| crystal | space group | theory | E_f [eV atom⁻¹] | expt. |
|---|---|---|---|---|
| Zr6Au2O | I4/mmm, tetragonal | r²SCAN | -0.96 | - |
| Mg2GeSe4 | I-4, tetragonal | HSE06+D3 | -0.91 | - |
| BaOsO5 | Cm, monoclinic | r2SCAN+rVV10 | -1.71 | - |
| Ni31Ge6Si6 | P321, trigonal | GGA-PBEsol | -0.44 | - |
| Th2N2SeBr | Cmce, orthorhombic | r²SCAN | -2.03 | - |
| chalcopyrite BeSiAs2 | - | r²SCAN | -0.30 | - |
| ZnAl3 | Pm-3m, cubic | r²SCAN | 0.04 | - |
| BaSi | Pnma, orthorhombic | GGA-PBE | -0.44 | BaSi (Cmcm): formation enthalpy -100 kJ/mol (give or take 0.03, by Knudsen effusion) |
| β-MgPd3 | - | BEEF-vdW | -0.47 | - |
| LaSeBr | R-3m, rhombohedral | r2SCAN+rVV10 | -2.27 | - |
| LiGaGeO4 | P4122, tetragonal | r2SCAN+rVV10 | -2.12 | - |
| LiTl3Cl6 | R-3 | r2SCAN+rVV10 | -1.31 | - |